Computed values

Sr$_2$Sc$_2$Si$_2$PN$_5$ (P1, no. 1) by DFT-PBEsol => computed minimum direct energy gap 2.277 eV
RbMg4Sb3 (P4/mmm), at 8 GPa by DFT-r2SCAN => computed minimum direct energy gap 0.765 eV
ScNbO$_4$ (scandium niobate) (F$\bar{4}$3m, no. 216) by DD-r²SCANH => computed minimum direct energy gap 8.779 eV [experiment: ScNbO4 (monoclinic wolframite-type, P2/c): band gap = 4.8 eV (powder, UV-vis diffuse reflectance)]
vacancy-ordered double perovskite rubidium hexachlorotitanate by DSH => computed minimum direct energy gap 5.549 eV
AlAsS$_4$ (I$\bar{4}$, no. 82) by mBJ => computed minimum direct energy gap 2.746 eV
GeS (germanium monosulfide) (P3m1, no. 156), biaxially strained by -1% in the (0001) plane by HSE12s => computed minimum direct energy gap 2.731 eV [experiment: unstrained GeS (Pnma): smallest direct gap = 1.7 eV (single crystal, 20 K, photoreflectance)]
Mg$_2$ThS$_4$ (Cmmm, no. 65) by DD-RSH-CAM+SOC => computed minimum direct energy gap 3.625 eV
SnTe (Pnma) by r²SCAN+SOC => computed minimum direct energy gap 0.674 eV [experiment: SnTe (Fm-3m): band gap = 0.18 eV]
Zr2TiPt3GeSi2 (Imm2) by DFT-HSE06 => computed minimum direct energy gap 1.882 eV
ScGa$_3$Al$_2$N$_6$ (P$\bar{4}$m2, no. 115) by WC => computed minimum direct energy gap 2.412 eV
Ga2AlN3 (I-4m2), at 2.5 GPa by DFT-HSE06 => computed minimum direct energy gap 3.854 eV [experiment: Ga2AlN3 (alloy, P63mc): band gap = 4.09 eV (film, photoluminescence peak)]
MgZn$_4$Se$_4$Te (Imm2, no. 44), constrained to the CdZn$_4$Se$_4$Te lattice by DFT-PBEsol => computed minimum direct energy gap 1.049 eV